DFT results

Calculations on V2ZrCrN4 [Pmmm] with hybrid DFT (HSE06) yield an energy of formation of -1.27 eV/atom. Calculations on a neutral vacancy on the gold sublattice (V_Au) (site 3 of 3) in PtAu3 [Pmm2] (32-atom cell) with OFR2 yield a density of states within about 0.4 eV of the Fermi level of 0.462 states/eV per atom. With DFT (r2SCAN), we obtain for Mg substituting for Li in K5LiSb2 [R-3m] (1 in 4) (remark: doubtful) a net spin moment of the cell of 0.250 μB and a largest spin moment on one atom of 0.025 μB. Calculations on a (100)-oriented slab of Ba2Cu2O3 (about 13 Å thick (on the ordered crystal's own axes), with Ca for the outermost Ba) with DFT (r2SCAN) yield an ionization energy of 4.13 eV. With OFR2, we obtain for TaTi2SnSe8 [P3m1] a density of states within about 0.4 eV of the Fermi level of 0.355 states/eV per atom. With hybrid DFT (HSE06), we obtain for the (001) surface of PaCl4 [I41/amd] (11.2 Å film) an ionization energy of 6.09 eV. With r2SCAN+D3(BJ), we obtain for CuC2N3 [Cmcm] a lattice constant a of 3.392 Å, a lattice constant b of 5.817 Å and a lattice constant c of 15.62 Å. As measured, it has a = 3.563, b = 6.111, c = 15.259 Å (293 K, powder X-ray diffraction, on the paper's own axes). With DFT (LDA), we obtain for a neutral Rh interstitial in Sc2Rh5P2 [P4/mmm] (36-atom cell) a density of states within about 0.4 eV of the Fermi level of 0.464 states/eV per atom. Calculations on GeSi7C7Sn [P3m1] with DFT (r2SCAN) yield a lattice constant a of 3.200 Å and a lattice constant c of 21.69 Å. With DFT (r2SCAN), we obtain for Pb substituting for Al in Zn2AlNO2 [Cmc21] (1 in 6) a substitution energy of 6.60 eV. Calculations on Hf4RuRh [P4/mmm] with MACE-MPA-0 (machine-learned potential) yield a volume of 18.7 Å³/atom. With hybrid DFT (HSE06), we obtain for the (110) facet of L21 ScNi2Al (6.3 Å film) (remark: doubtful: it includes the strain energy of another functional's geometry) a surface energy of 1.56 J/m2. Calculations on substitutional aluminum on the iron site (Al_Fe) (site 1 of 2) in Fe4CoNi15 [P4/mmm] (25% Al) with DFT (r2SCAN) yield a density of states within about 0.4 eV of the Fermi level of 0.665 states/eV per atom, a spin polarisation near the Fermi level of -57.09 %, a net spin moment of the cell of 20.86 μB and a largest spin moment on one atom of 3.211 μB. Calculations on the (100) facet of PdAgF4 [C2/m] (3.6 Å film) with hybrid DFT (HSE06) (remark: doubtful: it includes the strain energy of another functional's geometry) yield a surface energy of 0.07 J/m2. Calculations on a neutral S-on-Cu antisite in CsCuS [Cmcm] (36-atom cell, from the pure elements) with r2SCAN+D4 (remark: doubtful) yield a defect formation energy of 0.55 eV. Calculations on RbLiZnTe2 [I-4m2] with DFT-PBEsol (remark: doubtful: it relaxed to a cell whose proportions differ from the given one's by over 8%) yield a mean electron mass of 0.16 m_e.